{"compound": "CdHg3Zn3Te7", "space_group": "R3m", "system": "+1.2% biaxial strain parallel to (0001)", "method": "hybrid DFT (HSE06)", "calculated band gap [eV]": 0.75}
{"compound": "NbW3S4Se4", "space_group": "P-6m2", "method": "GFN1-xTB (tight binding)", "density of states within about 0.4 eV of the Fermi level [states/eV per atom]": 0.446}
{"compound": "Ti4W5", "space_group": "P-3m1", "method": "DFT (r2SCAN)", "lattice constant a [Å]": 4.541, "lattice constant c [Å]": 8.068, "density [g/cm³]": 12.80, "mean distance to the nearest neighbour [Å]": 2.609, "shortest distance from Ti to its first shell of neighbours [Å]": 2.598, "longest distance from Ti to its first shell of neighbours [Å]": 3.175}
{"compound": "cubic CaSiO3 perovskite", "method": "TPSS", "hole mass (harmonic mean over directions) [m_e]": 0.879}
{"compound": "CuGa2SbS2", "space_group": "I-4m2", "method": "PET-MAD-S 1.6 (machine-learned potential)", "energy of formation [eV per atom]": -0.45}
{"compound": "monoclinic Cu2GeS3", "space_group": "Cc", "method": "hybrid DFT (HSE06)", "calculated smallest direct gap [eV]": 1.441, "observed": "band gap = 1.59 eV (exciton photoluminescence)"}
{"compound": "Li2CdSTe", "space_group": "P3m1", "system": "+4.5% biaxial strain parallel to (0001)", "method": "DFT (PBEsol)", "energy relative to the unstrained cell [meV/atom]": 17.92, "mean in-plane stress, positive in tension [GPa]": 2.782}
{"compound": "C10H14O4Pt", "space_group": "P-1", "method": "rVV10", "volume [Å³ per atom]": 9.2, "observed": "volume = 9.54 Å³/atom (200 K, diffraction)"}
{"compound": "Cu12Ga3Ge", "space_group": "Fmm2", "system": "+1% biaxial strain parallel to (100)", "method": "MACE-MPA-0 (machine-learned potential)", "volume [Å³ per atom]": 12.8}
{"compound": "BaNiIrSi2", "space_group": "I-4m2", "method": "DFT-LDA", "calculated band gap [eV]": 0.00}
{"compound": "TiSi3O8", "space_group": "Cmmm", "method": "DFT (PBEsol)", "volume [Å³ per atom]": 8.5}
{"compound": "C3H6N8", "space_group": "P-1", "system": "1.5 GPa", "method": "HSE06+D3(BJ)", "mean electron mass [electron masses]": 3.88}